{"formula": "Cs2Cu2SSe", "sg": "Amm2", "xc": "r²SCAN+D3(BJ)-ATM", "mean atomic volume [Å³/atom]": 34.4}
{"formula": "YRh4P3", "sg": "P4/mmm", "xc": "PET-MAD-S 1.6 (machine-learned potential)", "mean atomic volume [Å³/atom]": 15.0}
{"formula": "ZnCdSn3O8", "sg": "Cm", "case": "+1.5% uniaxial strain along [010]", "xc": "PET-MAD-S 1.6 (machine-learned potential)", "mean atomic volume [Å³/atom]": 13.1}
{"formula": "thallium vanadium selenide (Tl3VSe4)", "sg": "I-43m", "xc": "vdW-DF2", "mean atomic volume [Å³/atom]": 33.8}
{"formula": "Pt5Sn intermetallic", "sg": "P-1", "xc": "PBEsol", "mean atomic volume [Å³/atom]": 15.7}
{"formula": "zinc-blende InSb", "sg": "F-43m", "measured": "volume 34.12 Å³/atom (diffraction)", "xc": "SCAN+rVV10", "mean atomic volume [Å³/atom]": 34.5}
{"formula": "Y2Cu3Zn intermetallic", "sg": "R-3m", "xc": "r2SCAN", "mean atomic volume [Å³/atom]": 17.3}
{"formula": "copper mercury gallium telluride (CuHg2GaTe4)", "sg": "I-42m", "xc": "LDA", "mean atomic volume [Å³/atom]": 30.0}
{"formula": "lead metaniobate", "sg": "C2/m", "case": "+1.5% (001) biaxial strain", "measured": "unstrained PbNb2O6 (R3m): volume 13.62 Å³/atom (diffraction)", "xc": "r²SCAN+rVV10", "mean atomic volume [Å³/atom]": 14.9}
{"formula": "GaAl3N3P", "sg": "Amm2", "xc": "r2SCAN", "mean atomic volume [Å³/atom]": 12.7}
{"formula": "alpha-lithium iodate", "measured": "volume 13.44 Å³/atom (diffraction)", "xc": "PET-OMat-S (machine-learned potential)", "mean atomic volume [Å³/atom]": 13.9}
{"formula": "potassium tantalum niobium oxide (K2TaNbO6)", "sg": "Imm2", "case": "-1% (010) biaxial strain", "xc": "r2SCAN", "mean atomic volume [Å³/atom]": 12.7}
{"formula": "beta-Sn", "sg": "I41/amd", "measured": "volume 27.06 Å³/atom (298 K, diffraction)", "xc": "PET-MAD-S 1.6 (machine-learned potential)", "mean atomic volume [Å³/atom]": 27.6}
{"formula": "cesium scandium sulfide (CsScS2)", "sg": "P63/mmc", "case": "at a pressure of 6 GPa", "xc": "r2SCAN", "mean atomic volume [Å³/atom]": 23.5}
{"formula": "Rb4Pd2As3P", "sg": "Pm", "xc": "rev-vdW-DF2", "mean atomic volume [Å³/atom]": 30.1}
{"formula": "manganese indium gallium carbide (Mn6InGaC2)", "sg": "Fm-3m", "xc": "PET-OMat-S (machine-learned potential)", "mean atomic volume [Å³/atom]": 11.5}